| Compound | Space group | System | Theory | Remark | Result | lab value |
|---|---|---|---|---|---|---|
| Cr2Ru intermetallic | Fd-3m | at 1.5 GPa | r²SCAN | - | lattice parameter a 6.595 Å; crystallographic density Dx 9.495 g/cc; nearest-neighbor distance averaged over all atoms 2.466 Å; shortest Ru–neighbor distance in the first coordination shell 2.734 Å; maximum distance from Ru to its first-shell neighbors 2.856 Å; volume change -0.505 % | - |
| TaWMo3 | Cm | -1.2% biaxial strain in the (001) plane | MACE-MPA-0 (machine-learned potential) | - | volume 16.1 Å³ per atom | - |
| cesium mercury zinc selenide (CsHgZnSe2) | Cmme | - | AM05 | - | density of states within about 0.2 eV of the Fermi energy 0.651 states/eV per atom | - |
| SnS (tin(II) sulfide) | P21/m | (001) biaxial strain, ε = +2% | r2SCAN+rVV10 | doubtful | CBM effective mass 0.19 m0 | unstrained SnS (orthorhombic, Pnma): electron mass = 0.45 m_e (density-of-states) |
| LiCu3 intermetallic | Pm-3m | - | OFR2 | - | enthalpy of formation -0.01 eV/atom | - |
| α-O | C2/m | started as C2/m | rVV10 | - | volume 17.3 Å³ per atom | - |
| Ag7Pb3 intermetallic | C2/m | - | PBEsol | - | Debye characteristic temperature from elastic data 143.8 K | - |
| barium calcium tin antimonide (BaCa3Sn2Sb4) | C2 | at 4 GPa | r²SCAN | - | density of states within about 0.2 eV of the Fermi energy 0.329 states/eV per atom | - |
| HfTi2Zn2Al2 intermetallic | C2/m | (001) biaxial strain, ε∥ = +2.25%, ε⊥ = 0 | PBEsol | - | density of states within about 0.4 eV of the Fermi energy 0.777 states/eV per atom; total energy per atom referenced to zero strain 13.22 meV/atom; avg. in-plane stress (+ = tension) 5.583 GPa | - |
| CsGeBiI6 | P-31m | - | PBEsol | doubtful | mean clamped-ion dielectric constant 5.609; direction-averaged n(0) 2.368 | - |
| C4H8N2S3 | P21 | at 3 GPa | HSE06+D3 | - | crystallographic density Dx 1.805 g/cc; nearest-neighbor distance averaged over all atoms 1.204 Å; avg. 1NN shell distance (S site) 1.658 Å | - |
| In2Ga4AsPSb4 | Cm | - | r²SCAN | - | density of states within about 0.4 eV of the Fermi energy 0.073 states/eV per atom | - |
| W2Co3Ag3 | Amm2 | +1.5% shear strain between [100] and [001] | r²SCAN | - | density of states within about 0.2 eV of the Fermi energy 0.967 states/eV per atom; total energy per atom referenced to zero strain 0.505 meV/atom; stress in shear 0.771 GPa | - |
| Nb3MoCu2Al6 intermetallic | P3m1 | shear strain of +3% between the [11-20] and [0001] directions | SevenNet-0 (machine-learned potential) | - | total energy per atom referenced to zero strain 1.694 meV/atom; stress in shear 1.211 GPa | - |
| Ca2TeSe | P4/mmm | - | GW (G0W0 from HSE06) | - | theoretical E_gap 1.48 eV | - |
| cesium selenide (CsSe3) | P-1 | uniaxial strain ε = +1.6% along [001] | r²SCAN | - | maximum distance from Se to its first-shell neighbors 2.390 Å | - |
| In2Ga2NSb3 | R-3m | - | PBEsol | - | lowest optical-branch frequency at the BZ center (negative for an imaginary mode) 39.34 cm-1 | - |
| WNi7 intermetallic | Fm-3m | - | TM | - | magnetization M 0.20 Bohr magnetons per atom | - |
| SnAu intermetallic | R-3m | - | PET-OMat-S (machine-learned potential) | - | enthalpy of formation -0.15 eV/atom | SnAu (hexagonal, P63/mmc): formation enthalpy = -30.5 kJ/mol (298 K) |
| CsPF4 | C2 | - | HSE06 | - | CBM effective mass 1.22 m0 | - |
| MnCo2Sn intermetallic | I4/mmm | - | PBEsol | not the ground state | enthalpy of formation -0.05 eV/atom | MnCo2Sn (Fm-3m): formation enthalpy = -62.41 kJ/mol (powder, 298 K, high-temperature direct synthesis calorimetry) |
| yttrium lithium germanide (Y3Li4Ge4) | Immm | - | PBEsol | - | density of states within about 0.4 eV of the Fermi energy 0.249 states/eV per atom | - |
| C6Cl4S4 | P21/c | - | rVV10 | - | volume 19.5 Å³ per atom | - |
| Ag2GeSiTe4 | Fmm2 | - | r²SCAN | - | lattice parameter a 8.274 Å; lattice constant b 9.848 Å; unit-cell edge length c 12.07 Å; crystallographic density Dx 5.585 g/cc; nearest-neighbor distance averaged over all atoms 2.634 Å | - |
| PtNi2CuTi4 intermetallic | P4mm | using the PtNi2CuAl4 cell parameters | r²SCAN | - | nearest-neighbor distance averaged over all atoms 2.524 Å; avg. 1NN shell distance (Ti site) 2.705 Å | - |
| cesium potassium silver carbide (CsK2Ag3C6) | C2/m | - | r²SCAN | - | volume 26.4 Å³ per atom | - |
| chlorothiazide form I (C7H6ClN3O4S2) | - | (001) biaxial strain, ε = +0.5% | r2SCAN+D3(BJ)-ATM | doubtful | CBM effective mass 4.73 m0 | - |
| scandium copper oxide (ScCu7O12) | Im-3 | (110) biaxial strain, ε = +1.5% | optPBE-vdW | - | theoretical E_gap 0.00 eV | - |
| FeCo2Ge | P4/mmm | -0.8% biaxial strain in the (001) plane | MACE-MPA-0 (machine-learned potential) | - | volume 11.7 Å³ per atom | - |
| Pb4SSeTe2 | I4/mmm | - | PET-OMAD-S (machine-learned potential) | - | highest Γ-point phonon frequency of the simulation cell 183.7 cm-1; energy relative to the ordered P4/mmm structure -14.91 meV/atom | - |
| Zr2Ti2Si3GeTe4 | Cc | - | HSE06 | doubtful: it includes the strain energy of another functional's geometry | energy relative to the ordered Fmm2 structure 5.208 meV/atom | - |
| ScMnPb intermetallic | Pnma | - | PET-OMat-S (machine-learned potential) | - | enthalpy of formation -0.07 eV/atom | - |